Calculated properties

Task: estimate the GGA-PBE result for CuCdZnO$_{3}$ (space group #44).
Answer: highest spin moment of any atom 0.588 Bohr magnetons

Task: estimate the r²SCAN result for Eu$_{3}$In$_{2}$O$_{5}$F$_{2}$ (space group #139).
Answer: highest spin moment of any atom 6.919 Bohr magnetons

Task: estimate the r²SCAN result for PbCrGeO$_{5}$ (space group #15).
Answer: highest spin moment of any atom 2.430 Bohr magnetons

As measured, MnBi2Te4 (R-3m) has an ordered moment of 4.04 μB (for Mn, 10 K, neutron powder diffraction).
Q: What does LDA give for MnBi$_{2}$Te$_{4}$ (space group #166)?
A: The highest spin moment of any atom is 4.615 Bohr magnetons.

When Cu2MnSnS4 (I-42m) is measured, the ordered moment is 4.28 μB (for Mn, at 2 K, by neutron diffraction, on a single crystal).
Q: What does GGA-PBEsol give for Cu2MnSnS4 (space group I-42m) (on the lattice of Cu2MnSnSe4)?
A: The highest spin moment of any atom is 4.226 Bohr magnetons.

Q: What does WC give for MgCr$_{2}$Te$_{4}$ (space group #227) (P = 5 GPa)?
A: The highest spin moment of any atom is 2.795 Bohr magnetons.

Q: What does GGA-PBEsol give for ScNiBi (space group #216) (same cell size and shape as ScNiSb)?
A: The highest spin moment of any atom is 0.000 Bohr magnetons.

Q: What does r²SCAN give for Ba$_{2}$Mn$_{6}$O$_{13}$ (space group #12)?
A: The highest spin moment of any atom is 3.270 Bohr magnetons.

Task: estimate the GGA-PBEsol result for a 2D slab of CrFeBr$_{6}$ (+1.6% equibiaxial in-plane strain) (remark: not the ground state).
Answer: highest spin moment of any atom 3.762 Bohr magnetons, strain energy 2.192 meV/atom and average in-plane stress (tensile positive) 0.515 N/m

Task: estimate the r²SCAN result for K2MnPI (space group Ima2) (spins ferromagnetic).
Answer: highest spin moment of any atom 4.130 Bohr magnetons

Q: What does PBE+U give for Eu$_{3}$La$_{3}$Al$_{22}$ (space group #8)?
A: The highest spin moment of any atom is 6.700 Bohr magnetons.

Task: estimate the GGA-PBE result for CdCr2Se4 (space group Fd-3m) (on the lattice of ZnCr2Se4).
Answer: highest spin moment of any atom 2.935 Bohr magnetons

Task: estimate the optB88-vdW result for CoAgCu6 (space group P4/mmm).
Answer: highest spin moment of any atom 1.228 Bohr magnetons

Q: What does GGA-PBEsol give for MgMn2Se3 (space group Cmcm) (+3% biaxial strain in the (001) plane, other dimensions held)?
A: The highest spin moment of any atom is 4.598 Bohr magnetons.

Task: estimate the GGA-PBE result for Li3Ni2Ge3 (space group Pn-3m).
Answer: highest spin moment of any atom 0.000 Bohr magnetons

Q: What does r²SCAN+rVV10 give for a 2D slab of MnSb$_{2}$F$_{12}$ (ΔL/L$_{0}$ = +1.5% along the in-plane direction orthogonal to a shortest lattice vector, other dimensions clamped)?
A: The highest spin moment of any atom is 4.260 Bohr magnetons.